Formula & Symmetry & Functional & Result & experimental value \\
\hline
W & Cccm & OFR2 & volume 16.2 Å³ per atom & W (Im-3m): volume 15.85 Å³/atom (298 K, diffraction) \\
IrNiCu$_{3}$Al$_{5}$ & P4mm, no. 99 & HSE & density of electronic states g(E) within roughly 0.2 eV on either side of the Fermi level 0.237 states/eV per atom & - \\